CaNi2SiAs in I4mm by PET-OMat-S (machine-learned potential) => ΔHf -0.67 eV per atom
LiYI4 in C2/m by rVV10 => ΔHf -1.69 eV per atom
MgCdZr2Zn2 in Imma by AM05 (remark: doubtful: it includes the strain energy of another functional's geometry) => ΔHf -0.14 eV per atom
Ti2Ni2GeSi in P4mm by r²SCAN => ΔHf -0.72 eV per atom
Ag2ZnPbS2Te2 in Fmm2 by HSE => ΔHf -0.28 eV per atom
Zr4RhCu in Cmmm by r²SCAN => ΔHf -0.37 eV per atom
Ca3Cd2 in Immm by GGA-PBEsol => ΔHf -0.26 eV per atom
SrPbO3 in C2/m by r2SCAN+rVV10 => ΔHf -1.91 eV per atom [measured: SrPbO3 (Pnma): formation enthalpy -949.4 kJ/mol (powder, 298.15 K, isoperibol solution calorimetry in 6M HCl)]